First-principles data

With GGA-PBEsol, we obtain for ordered Mg₀.₂₅Zn₀.₇₅O (I-42m, tetragonal) a theoretical band gap E_g of 1.3 eV. Experimentally, Mg0.25Zn0.75O (alloy, wurtzite, P63mc) has a band gap of 3.8 eV (film, 300 K, optical absorption). Calculations on AlNi₃Pt₄ (I4/mmm, tetragonal) with PET-OMat-S (machine-learned potential) (remark: doubtful: the cell and its end members may not have kept one structure) yield an enthalpy of mixing ΔH_mix from the P4/mmm end members NiPt and AlPt of -75.96 meV per atom. Calculations on LaYRu2Si2 (P4mm) with PET-OMat-S (machine-learned potential) yield a VRH shear modulus G of 42.08 GPa, a Hill Young's modulus E_H of 105.8 GPa, a C11 of 190.8 GPa, a C12 of 69.82 GPa, a C13 of 41.39 GPa and a C33 of 67.11 GPa. With HSE, we obtain for Pd₂AgCu₃ (P4/mmm, tetragonal) an average DOS within approximately ±0.2 eV of the Fermi level of 0.164 states/eV per atom. Calculations on Na₂HgSiSSe₃ (Cm, monoclinic) with PET-OMAD-S (machine-learned potential) yield a heat of formation of -0.7 eV atom⁻¹. With WC, we obtain for RbBrF6 (R-3m) (-1.5% biaxial strain in the (10-10) plane) a strain energy per atom of 0.851 meV per atom and an average in-plane stress (σ_xx + σ_yy)/2 (tensile > 0) of -0.533 GPa. With HSE, we obtain for ScPdAs (F-43m, cubic) a theoretical lowest direct bandgap of 1.026 eV. With r²SCAN, we obtain for ScO2 (P-1) (+2% uniaxial strain along [001]) a d_max from Sc to its first coordination shell of 2.310 Å and an average transverse strain of -0.649 %. Calculations on TaW₅ (Cmmm, orthorhombic) (-3.6% uniaxial strain along [001]) with r²SCAN yield a lattice parameter along the a axis of 4.569 Å, a b lattice parameter of 9.665 Å, a unit cell dimension c of 4.342 Å, a calculated density of 19.05 g/cc, an average nearest-neighbour interatomic distance of 2.693 Å and a distance from tantalum to the closest atom in its first coordination shell of 2.712 Å. With PBEsol+DMFT, we obtain for CrMn₂Ni (P4/mmm, tetragonal) (-0.75% uniaxial strain along [100]) a largest lasting magnetic moment of any d shell in the paramagnetic regime of 3.415 μ_B and a largest instantaneous d-electron local moment of 3.606 μ_B. With GFN1-xTB (tight binding), we obtain for ordered In₀.₂₅Ga₀.₂₅Al₀.₅P₀.₇₅Sb₀.₂₅ (Cm, monoclinic) a V/N of 23 A^3/atom. Calculations on ordered Mg₀.₅Zn₀.₅O (R3m, rhombohedral) with HSE yield a theoretical band gap E_g of 3.3 eV. When Mg0.5Zn0.5O (alloy, P63mc) is measured, the band gap is 4.5 eV (film).